Computed values

When Ca3RuFeO6 [R-3c, No. 167] is calculated with PBE+U, the average volume per atom is 12.3 Å³ per atom.
Experimentally, NiSi (Pmmn) has a bulk modulus of 162 GPa (powder, 300 K, diamond anvil cell XRD to 44 GPa). When NiSi [Pmmn, No. 59] is calculated with optB88-vdW, the bulk modulus is 148 GPa.
When Sn2SiGe3 [Imm2, No. 44] (ε_biax = -0.5% in the (001) plane) is calculated with GFN1-xTB (tight binding), the average volume per atom is 26.2 Å³ per atom.
When MgHgH3F [Amm2] is calculated with DFT (PBEsol), the lowest zone-centre optic mode frequency (negative when imaginary) is -902.9 cm^-1.